Simulation summary

We ran PBE on Ti2Fe4SnC in P4/mmm (-2.4% biaxial strain in the (100) plane) (remark: doubtful: it includes the strain energy of another functional's geometry) and found that its energy relative to the unstrained cell is 45.30 meV/atom.
We ran PBE on Ba2 O6 Sn1 Ti1 in P4/mmm (+3% [100] uniaxial strain, lateral dimensions fixed) and found that its energy relative to the unstrained cell is 8.688 meV/atom and its uniaxial stress, positive in tension is 6.649 GPa.
We ran rVV10 on ottemannite Sn$_2$S$_3$ (under biaxial strain of +3% in the (010) plane, other dimensions fixed) and found that its lowest optical phonon at the zone centre (negative if imaginary) is 23.67 cm⁻¹.
When InAl2P3 in Pmm2 is calculated with MACE-MPA-0 (machine-learned potential), the volume is 22.5 Å³/atom.
We ran PET-OMat-S (machine-learned potential) on Mn1 Zn1 in Pm$\bar{3}$m and found that its bulk modulus is 86 GPa.
We ran PBEsol on Cu5 Mg3 in C222 (-1% [001] uniaxial strain) and found that its longest distance from Mg to its first shell of neighbours is 2.819 Å and its mean transverse strain is 0.341 %.
When low quartz (SiO$_2$) is calculated with PBE, the volume is 13.4 Å³/atom. In the lab, it shows a volume of 12.56 Å³/atom (diffraction).
We ran LDA on 6R-PbI$_2$ and found that its volume is 39.4 Å³/atom. Experiment gives it a volume of 41.84 Å³/atom (diffraction).
When Fe2 Ni3 Pt3 in P4mm (-1% (001) biaxial strain) is calculated with PBE, the magnetic moment is 1.16 μB/atom.
When Cs2Na2Sb2O5 in Cm (-1% biaxial strain in the (010) plane) is calculated with MACE-MPA-0 (machine-learned potential), the energy relative to the unstrained cell is 0.531 meV/atom and the mean in-plane stress, positive in tension is -0.340 GPa.
We ran PBEsol on Mo6NiS8 in R-3 and found that its density is 5.806 g/cm³, its mean distance to the nearest neighbour is 2.344 Å, its lattice constant a is 9.250 Å, its lattice constant c is 10.31 Å and its mean distance from the S site to its 4 nearest neighbours is 2.407 Å.
When a sheet of Cu2MnBr6 (on the lattice of Cu2ReBr6) is calculated with PBE, the electron affinity is 5.94 eV.
We ran r2SCAN on Ge1 Si1 in I$\bar{4}$m2 and found that its density of states within about 0.2 eV of the Fermi level is 0.339 states/eV per atom.
We ran PBEsol on Cd2 Hg1 Se1 Te2 in I$\bar{4}$m2 and found that its volume is 32.3 Å³/atom.
We ran optB88-vdW on Ag4 Cd1 La2 Mg1 in P4/mmm and found that its density of states within about 0.2 eV of the Fermi level is 0.946 states/eV per atom.
When Ga3 In3 O12 W1 in R3 is calculated with HSE06@PBE, the calculated band gap is 3.36 eV.
When Ge1 Hf3 Zr4 in Pmm2 (lattice parameters set to Hf$_3$Zr$_4$Sn values) is calculated with PBE, the density of states within about 0.2 eV of the Fermi level is 1.046 states/eV per atom.
We ran LDA on O2 Sn1 Zn1 in P4mm (remark: without LO-TO splitting) and found that its highest zone-center phonon is 554 cm-1.
When Bi4 Ca2 Hf1 Mn1 in P$\bar{4}$m2 (+1.5% (001) biaxial strain) is calculated with PBEsol, the calculated band gap is 0.00 eV.
We ran PBE+U on Co1 O6 Rh3 in Amm2 and found that its formation energy is -1.20 eV/atom.
We ran MACE-MPA-0 (machine-learned potential) on N7 Nb6 Ta1 in P$\bar{6}$m2 (+2.4% (0001) biaxial strain) and found that its energy relative to the unstrained cell is 29.51 meV/atom and its mean in-plane stress, positive in tension is 17.46 GPa.
We ran GLLB-SC on InAlPAs in Pmm2 and found that its calculated band gap is 2.08 eV.
When B1 Co2 in I4/mcm is calculated with PBE, the density is 8.183 g/cm³, the mean distance to the nearest neighbour is 2.127 Å, the lattice constant a is 4.950 Å, the lattice constant c is 4.264 Å and the mean distance from the Co site to its 15 nearest neighbours is 2.463 Å. As measured, it has a density of 8.05 g/cm³ (tetragonal) and a = 5.006 Å (295 K, powder XRD).
We ran revPBE+D3 on Ba1 O6 Pb1 Sn2 in P4/mmm and found that its calculated smallest direct gap is 1.638 eV.